Computed values

Formula; Symmetry; System; Theory; Remark; Result; expt.
Cd2HgZnS4; Cm; -; WC; -; mean atomic volume 23.2 Å³ per atom; -
triclinic C₄H₅N₃Se₅; P1̄, No. 2; -; r2SCAN+D3(BJ); without LO-TO splitting; maximum zone-center phonon frequency (no LO-TO splitting) 3481 cm^-1; -
rhombohedral AuAgPd₂In; R3m, No. 160; -; r²SCAN; -; mean atomic volume 17.4 Å³ per atom; -
monoclinic La₄PdO₇; C2/m, No. 12; -1.5% uniaxial deformation along [100]; r²SCAN; -; "mh* (harmonic average over directions) 1.995 m_e; strain energy 1.876 meV atom⁻¹; uniaxial normal stress (compression negative) -2.544 GPa"; -
monoclinic HfH₂Se₂; C2/m, No. 12; -; LDA; doubtful; mh* (harmonic average over directions) 0.249 m_e; -
Be3Zn3S4Te2; P3m1; +0.75% biaxial strain in the (0001) plane; WC; -; calculated E_gap 1.28 eV; -
tetragonal BaCu₂Ga₂; P4/nmm, No. 129; -; PBEsol; without LO-TO splitting; maximum zone-center phonon frequency (no LO-TO splitting) 199 cm^-1; -
RbSrSb; P63/mmc; on the lattice of KSrSb; PBEsol; -; "average nearest-neighbour interatomic distance 3.405 angstrom; average distance from the Rb site to its 14 nearest neighbors 3.744 angstrom"; -
trigonal SnSiTe₃; P3̄1m, No. 162; biaxially strained by +1.5% in the (0001) plane; r2SCAN+rVV10; -; εzz (z normal to the (0001) plane) -1.420 %; -
Ir2SnPb7; Cm; +1.5% biaxial strain in the (001) plane; LDA; -; calculated E_gap 0.00 eV; -
tetragonal SrAgTeBr; P4/nmm, No. 129; -; r²SCAN; -; electron band mass 0.22 m_e; -
monoclinic Mg₃Cd₂HgTe₆; Cm, No. 8; -1.5% uniaxial deformation along [100]; PET-MAD-S 1.6 (machine-learned potential); -; mean atomic volume 34.4 Å³ per atom; -
tetragonal Ta₇Mo; P4/mmm, No. 123; -; EAM (force field); -; "arithmetic mean of the Voigt and Reuss shear moduli 71.41 GPa; Young's modulus E in the Hill approximation 191.2 GPa; second-order elastic constant C11 304.0 GPa; second-order elastic constant C12 126.6 GPa; second-order elastic constant C13 163.4 GPa; second-order elastic constant C33 265.9 GPa"; -
NiAs-type BaO; P63/mmc; -0.8% biaxial strain in the (11-20) plane; TASK; -; "photon energy at which the absorption coefficient reaches 10 μm⁻¹ 5.260 eV; 589 nm reflectivity 10.13 %; index of refraction at 589 nm 1.934; extinction coefficient κ (λ = 589 nm) 0.000; index of refraction at 193 nm 2.305; extinction coefficient κ (λ = 193 nm) 0.592"; unstrained BaO (Fm-3m): refractive index 1.98 (at 589.3 nm, 293 K)
monoclinic BaGe₃Te₄; Pm, No. 6; -; PBEsol; -; mh* (harmonic average over directions) 0.138 m_e; -
rhombohedral Y₂CoAuO₆; R3̄, No. 148; -; PET-OMat-S (machine-learned potential); -; lowest optical phonon frequency at Γ (imaginary shown as negative) 124.5 cm^-1; -
orthorhombic Sr₂IrRhZn₄; Amm2, No. 38; -; r²SCAN; -; maximum first-shell bond length around iridium 2.552 angstrom; -
K2Au2TiSe4; C222; on the lattice of K2Ag2TiSe4; LDA; -; calculated direct gap Eg,dir 1.068 eV; -
monoclinic CdBiP; C2, No. 5; -; PET-OMat-S (machine-learned potential); without LO-TO splitting; maximum zone-center phonon frequency (no LO-TO splitting) 415 cm^-1; -
monoclinic Hf₂ZrTiN₄; C2/m, No. 12; biaxially strained by +3% in the (100) plane; PET-MAD-S 1.6 (machine-learned potential); -; mean atomic volume 11.7 Å³ per atom; -
cubic Mo₄GaTe₄Se₄; F4̄3m, No. 216; -; HSE06; -; net magnetic moment μ 0.08 μB/atom; -
orthorhombic ordered GeAs₀.₅P₀.₅; Amm2, No. 38; -; PBEsol; -; formation energy from the elements 0.02 eV atom⁻¹; -
rhombohedral PbGe₁₁Si₂; R3m, No. 160; -; PBEsol; -; mean atomic volume 23.5 Å³ per atom; -
Pd2PtAl2; C2; -; r²SCAN; -; formation energy from the elements -0.73 eV atom⁻¹; -
tetragonal La₂Pd₂Tl; P4/mbm, No. 127; -; HSE06; doubtful; electronic density of states near the Fermi level (within about 0.2 eV) 0.344 states/eV per atom; -
α-La₂WO₆; -; -; r²SCAN; -; mean atomic volume 15.1 Å³ per atom; volume 15.04 Å³/atom (298 K, diffraction)
orthorhombic PbHg₂Se₂Te; Immm, No. 71; -; PBEsol; -; mean atomic volume 26.3 Å³ per atom; -
Hf3VCo4; P4/mmm; +2% biaxial strain in the (001) plane; PBEsol; -; "electronic density of states near the Fermi level (within about 0.2 eV) 1.096 states/eV per atom; electron spin polarization in an energy window around EF 10.70 %; maximum spin magnetic moment on a single atom 0.916 Bohr magnetons; strain energy 8.353 meV atom⁻¹; ⟨σ∥⟩ (tension positive) 4.627 GPa"; -
Fe2NiPtGe8; Immm; -; PBEsol; -; mean atomic volume 17.5 Å³ per atom; -
monoclinic SrCr₂O₅; P2₁/m, No. 11; fixed SrV₂O₅ cell; TASK; -; calculated E_gap 0.00 eV; -
orthorhombic BaCaAl₄Se₄Te₄; C222, No. 21; -0.75% uniaxial deformation along [010]; PET-OMAD-S (machine-learned potential); -; mean atomic volume 29.5 Å³ per atom; -
Cs2Cu2ZrTe4; C222; -; PBEsol; -; mh* (harmonic average over directions) 0.739 m_e; -